First-principles data

CsMnH3 (P63/mmc) / r2SCAN+rVV10 / enthalpy of formation -0.17 eV atom⁻¹
V$_{2}$CN (P4/mmm, #123) / r2SCAN / bulk modulus B$_{0}$ 292 GPa
NiAu2GeO4 (P2/m) / r2SCAN+U / enthalpy of formation -1.08 eV atom⁻¹
Ba3CrO5 (I4/mcm) / r2SCAN+U+rVV10 / maximum magnetic moment on an individual atom 1.49 μB / spontaneous magnetization 0.00 T / min(E$_{non}$-FM) − E$_{FM}$ -1 meV per magnetic atom
LiCoN (Pnma, #62) / HSE06 / calculated VBM–CBM gap 1.12 eV
CaCl2-type CaBr$_{2}$ / AFQMC on cohesion (with the RPA's size correction) / atomisation energy per atom calculated with AFQMC 3.91 eV atom⁻¹ / proportion of the cohesion energy arising from correlation effects 23 %; vs experiment: cohesive energy 3.76 eV per atom (heats of formation)
Rb$_{2}$SiH$_{6}$ (Fm$\bar{3}$m, #225) / r2SCAN+rVV10 / ρ 2.63 g/cm³ / signed distance to the hull of all other phases (positive above) -54 meV per atom / E$_{coh}$ 2.55 eV atom⁻¹
orthorhombic SrPbO$_{3}$ (Pnma, #62) / r2SCAN / atomic volume 14.8 Å³/atom; vs experiment: volume 14.54 Å³/atom (diffraction)
NaInTe$_{2}$ (I$\bar{4}$2d, #122) / r2SCAN+rVV10 / enthalpy of formation -0.71 eV atom⁻¹
Sr$_{2}$MnIF$_{5}$ (C2/m, #12) / r2SCAN / atomic volume 18.2 Å³/atom
LiRaAs (P6$_{3}$/mmc, #194) / r2SCAN+rVV10 / enthalpy of formation -1.08 eV atom⁻¹
K$_{3}$Eu$_{2}$TaO$_{6}$ (C2/m, #12) / r2SCAN+U, with Eu²⁺ and U = 5 eV / r2SCAN+U energy of the lowest unoccupied 4f state 12.8 eV / r2SCAN+U energy of the highest occupied 4f state 2.3 eV
LaCrOS$_{2}$ (Pnma, #62) / PBE / atomic volume 17.7 Å³/atom; vs experiment: volume 17.41 Å³/atom (diffraction)
CsTe$_{2}$O$_{6}$ (R$\bar{3}$m, #166) / r2SCAN / enthalpy of formation -1.29 eV atom⁻¹
RbCu$_{2}$TaO$_{5}$ (P4/mmm, #123) / r2SCAN+rVV10 / total magnetic moment per atom 0.00 μB per atom
LiNi$_{2}$FeO$_{4}$ (I$\bar{4}$m2, #119) / r2SCAN+U / ρ 5.69 g/cm³ / signed distance to the hull of all other phases (positive above) 29 meV per atom